| crystal | symmetry | case | experiment | theory | remark | result |
|---|---|---|---|---|---|---|
| wolframite-type NiMoO4 | P2/c | - | NiMoO4 (C2/m): ordered moment = 1.62 μB (for Ni, 1.5 K, neutron powder diffraction) | mBEEF | not the ground state | largest spin moment on one atom 1.643 μB |
| BiSbSe3 | - | isolated sheet | - | DFT (r2SCAN) | - | mean electron mass 0.13 m_e |